As measured, LiLa2RuO6 (P21/c) has a = 5.553, b = 5.601 Å (295 K, powder X-ray diffraction, on the paper's own axes).
Q: What does r²SCAN give for LiLa2RuO6 (space group P21/c)?
A: The a-axis length is 5.546 Å, the b-axis length is 5.646 Å, the length of lattice vector c is 9.593 Å, the calculated density is 6.522 g/cm3, the average distance from each atom to its closest neighbor is 2.056 Å and the conventional unit-cell parameter β is 125.2 °.

In the lab, Ta2O5 (β) shows a formation enthalpy of -3.029 eV/atom (powder, 298.15 K, combustion bomb calorimetry).
Q: What does SCAN give for orthorhombic Ta₂O₅ (tantala) (space group Cmmm) (remark: doubtful: it includes the strain energy of another functional's geometry)?
A: The formation energy from the elements is -3.08 eV/atom.

Task: estimate the HSE06@PBE result for orthorhombic Li₂PbO₃ (lithium metaplumbate) (space group Cmc2₁).
Answer: calculated band-gap energy 2.53 eV

Task: estimate the r²SCAN result for monoclinic Sc₆HfZrO₂ (space group Cm).
Answer: calculated band-gap energy 0.00 eV